Computed values

- Gd2NCl2 (P-3m1): r2SCAN+rVV10 cell volume per atom 21.1 A^3/atom
- RbKPb₂S₃ (#9): r2SCAN+rVV10 cell volume per atom 30.8 A^3/atom
- HfTa₃Te (#129): r2SCAN+rVV10 cell volume per atom 20.8 A^3/atom
- U₃N₂Te₂ (#139): DFT (PBE) cell volume per atom 21.4 A^3/atom
- InCrF₃ (#152): r2SCAN+rVV10 cell volume per atom 14.9 A^3/atom
- SrReO4Cl (Pmn21): r2SCAN meta-GGA cell volume per atom 16.7 A^3/atom
- K₂SnBr₆ (#14): r2SCAN+rVV10 cell volume per atom 32.1 A^3/atom
- Ni2In-type MnNiGe: r2SCAN+rVV10 cell volume per atom 12.8 A^3/atom
- NbAu₂ (#191): DFT (PBE) cell volume per atom 17.5 A^3/atom; vs experiment: volume 16.69 Å³/atom (diffraction)
- CrO (#66): r2SCAN+U+rVV10 cell volume per atom 11.6 A^3/atom
- CoBeB (Fdd2): r2SCAN meta-GGA cell volume per atom 7.4 A^3/atom
- Si₂I₅ (#2): r2SCAN+D4 cell volume per atom 41.4 A^3/atom
- NdZn (Cmcm): r2SCAN meta-GGA cell volume per atom 25.1 A^3/atom; vs experiment: NdZn (Pm-3m): volume 24.45 Å³/atom (diffraction)
- Cs₄Ag₂Te₃ (#63): r2SCAN meta-GGA cell volume per atom 45.2 A^3/atom
- CsNa₂MnO₄ (#121): r2SCAN+U cell volume per atom 16.5 A^3/atom
- Rb₉Mn₂Se₄Br₅ (#139): r2SCAN+rVV10 cell volume per atom 37.5 A^3/atom